Relaxed structures from a DFT study of GaAs (F-43m) with Tl on 1.56% of the Ga sites (3.4×10²⁰ cm⁻³); periodic array of neutral dopants, at the undoped r2SCAN lattice

They can include metastable forms, forms that only their symmetry keeps from distorting, and reference structures, such as a clean host or a free molecule. Many lattices were held, and may come from another functional.

A doped cell (64 As, 63 Ga and 1 Tl atoms), relaxed in r2SCAN on the undoped crystal's lattice:
128
Lattice="0 11.336 11.336 11.336 0 11.336 11.336 11.336 0" pbc="T T T"
Tl 0 0 0
Ga 2.863 2.863 0.001
Ga 5.668 5.668 -0.001
Ga 8.473 8.473 0.001
As 4.266 4.266 1.422
As 7.07 7.07 1.422
As 1.517 1.517 1.517
As 9.819 9.819 1.517
Ga 2.863 0.001 2.863
Ga 0.001 2.863 2.863
Ga 11.335 8.473 2.863
Ga 8.473 11.335 2.863
As 4.266 1.422 4.266
As 1.422 4.266 4.266
As 7.085 4.251 4.251
As 4.251 7.085 4.251
As 9.914 7.07 4.266
As 7.07 9.914 4.266
As 12.753 9.919 4.25
As 9.919 12.753 4.25
Ga 5.668 -0.001 5.668
Ga -0.001 5.668 5.668
Ga 5.668 5.668 5.668
Ga 11.337 5.668 5.668
Ga 8.502 8.502 5.672
Ga 14.17 8.502 5.668
Ga 5.668 11.337 5.668
Ga 11.336 11.336 5.668
Ga 8.502 14.17 5.668
Ga 14.17 14.17 5.672
As 7.07 1.422 7.07
As 4.251 4.251 7.085
As 9.914 4.266 7.07
As 1.422 7.07 7.07
As 7.085 7.085 7.085
As 12.754 7.085 7.085
As 4.266 9.914 7.07
As 9.92 9.92 7.086
As 15.587 9.918 7.085
As 7.085 12.754 7.085
As 12.752 12.752 7.086
As 9.918 15.587 7.085
Ga 8.473 0.001 8.473
Ga 11.335 2.863 8.473
Ga 8.502 5.672 8.502
Ga 14.17 5.668 8.502
Ga 0.001 8.473 8.473
Ga 5.672 8.502 8.502
Ga 11.337 8.501 8.501
Ga 17.004 8.502 8.502
Ga 2.863 11.335 8.473
Ga 8.501 11.337 8.501
Ga 14.171 11.335 8.501
Ga 5.668 14.17 8.502
Ga 11.335 14.171 8.501
Ga 17 14.17 8.502
Ga 8.502 17.004 8.502
Ga 14.17 17 8.502
As 9.819 1.517 9.819
As 1.517 9.819 9.819
As 7.07 4.266 9.914
As 12.753 4.25 9.919
As 4.266 7.07 9.914
As 9.92 7.086 9.92
As 15.587 7.085 9.918
As 7.086 9.92 9.92
As 12.753 9.919 9.919
As 18.422 9.919 9.919
As 4.25 12.753 9.919
As 9.919 12.753 9.919
As 15.586 12.752 9.92
As 7.085 15.587 9.918
As 12.752 15.586 9.92
As 9.919 18.422 9.919
Ga 8.473 2.863 11.335
Ga 5.668 5.668 11.337
Ga 11.336 5.668 11.336
Ga 2.863 8.473 11.335
Ga 8.501 8.501 11.337
Ga 14.171 8.501 11.335
Ga 5.668 11.336 11.336
Ga 11.336 11.336 11.336
Ga 17.004 11.336 11.336
Ga 8.501 14.171 11.335
Ga 14.171 14.171 11.337
Ga 11.336 17.004 11.336
As 9.919 4.25 12.753
As 7.085 7.085 12.754
As 12.752 7.086 12.752
As 4.25 9.919 12.753
As 9.919 9.919 12.753
As 15.586 9.92 12.752
As 7.086 12.752 12.752
As 12.753 12.753 12.753
As 18.422 12.753 12.753
As 9.92 15.586 12.752
As 15.587 15.587 12.754
As 12.753 18.422 12.753
Ga 8.502 5.668 14.17
Ga 14.17 5.672 14.17
Ga 5.668 8.502 14.17
Ga 11.335 8.501 14.171
Ga 17 8.502 14.17
Ga 8.501 11.335 14.171
Ga 14.171 11.337 14.171
Ga 5.672 14.17 14.17
Ga 11.337 14.171 14.171
Ga 17.004 14.17 14.17
Ga 8.502 17 14.17
Ga 14.17 17.004 14.17
As 9.918 7.085 15.587
As 7.085 9.918 15.587
As 12.752 9.92 15.586
As 9.92 12.752 15.586
As 15.587 12.754 15.587
As 12.754 15.587 15.587
As 18.421 15.587 15.587
As 15.587 18.421 15.587
Ga 8.502 8.502 17.004
Ga 14.17 8.502 17
Ga 11.336 11.336 17.004
Ga 8.502 14.17 17
Ga 14.17 14.17 17.004
Ga 17.004 17.004 17.004
As 9.919 9.919 18.422
As 12.753 12.753 18.422
As 15.587 15.587 18.421
As 18.421 18.421 18.421
